ordered TiTa₀.₅Nb₀.₅C₂ (Pmmm, orthorhombic)
functional: r2SCAN+SOC
density of states within about 0.4 eV of the Fermi level: 0.264 states/eV per atom

K₄Ru₂OCl₁₀ (I4/mmm, tetragonal)
functional: hybrid DFT (HSE06)
lattice constant a: 7.263 Å
lattice constant c: 17.21 Å
experiment: a = 7.122, c = 17.185 Å (296 K, X-ray diffraction)

intermetallic TaPd(101) surface (P4/mmm, tetragonal), 11.5 Å thick
functional: DFT (LDA)
density of states within about 0.2 eV of the Fermi level: 0.990 states/eV per atom

calcium lead telluride (CaPb₄Te₅) (I4/m, tetragonal)
functional: PET-OMat-S (machine-learned potential)
formation energy: -0.66 eV/atom